DFT results

| crystal | symmetry | case | theory | remark | result | measured |
|---|---|---|---|---|---|---|
| Ta | Im-3m | - | LDA (VWN) | - | density of states within about 0.2 eV of the Fermi level 1.387 states/eV per atom; mean Fermi velocity 5.885 10⁵ m/s | - |
| hexagonal Ca3SSe2 | P-6m2 | - | DFT (PBE) | without LO-TO splitting | highest zone-center phonon 278 cm⁻¹ | - |
| IrPtSi2 | Cm | neutral Pt vacancy (site 3 of 3), 32-atom cell | DFT (PBEsol) | - | mean outward shift of the defect site's first shell of neighbours -0.069 Å; largest shift of a host atom 0.218 Å | - |
| Al2O3 | R3m | (11-20) surface, 6.0 Å film | DFT (PBEsol) | - | electron affinity 2.7 eV | Al2O3 (amorphous): electron affinity = 3 eV |
| AlInO3 | R3c | - | WC | - | hole mass (harmonic mean over directions) 2.638 m_e | - |
| tetragonal WGe2 (tungsten digermanide) | I4/mmm | (100)-oriented surface, 8.4 Å slab | r²SCAN+rVV10 | - | work function 4.9 eV | - |
| TaMoSe4 | - | point defect As_Se (next to 1 Mo and 2 Ta) in a sheet, 1/24 substitution | optB88-vdW | doubtful: it includes the strain energy of another functional's geometry | substitution energy 1.7 eV | - |
| β-gallium monosulfide | - | nanosheet, 2-layer | revPBE+D3 | - | ionization energy 5.7 eV | GaS (P63/mmc): ionisation energy = 6.5 eV (ultraviolet photoemission in ultrahigh vacuum) |
| delafossite AgInO2 | R-3m | (11-20) surface, 6.6 Å film | MACE-MPA-0 (machine-learned potential) | - | surface energy 0.8 J/m² | - |
| rutile TiO2 | P42/mnm | (001) surface, 5.8 Å film | hybrid DFT (HSE06) | - | theoretical band gap 4.3 eV | bulk TiO2 (rutile, P42/mnm): band gap = 3.05 eV (298 K) |
| ZB gallium(III) arsenide(110) slab | - | 8.0 Å slab | PET-OMat-S (machine-learned potential) | - | surface energy 0.5 J/m² | surface energy = 0.76 J/m² ((110) face, fracture surface energy) |
| InGaSSe | R3m | N substituting for S (next to 3 In), 1 in 8 | r²SCAN+D3(BJ) | - | lattice constant a 3.783 Å; lattice constant c 48.08 Å; mean distance from the doped site to its 3 nearest neighbours 2.139 Å; change in volume per atom -1.858 % | - |
| trigonal TiS2 (titanium(IV) sulfide) | P-3m1 | neutral point defect H_i, 27-atom simulation cell | PBE+D3(BJ) | doubtful | density of states within about 0.4 eV of the Fermi level 0.252 states/eV per atom | - |
| orthorhombic La2PtAlSi2 | Imm2 | - | DFT (PBE) | - | volume 23 Å³ per atom | - |
| B3N2As | Imm2 | (100) surface, 4.3 Å film | DFT-LDA | - | surface energy 1.4 J/m² | - |
| monoclinic NbSb2 (niobium diantimonide) | C2/m | (010)-oriented surface, 7.2 Å slab | RPBE | doubtful: it includes the strain energy of another functional's geometry | surface energy 1.1 J/m² | - |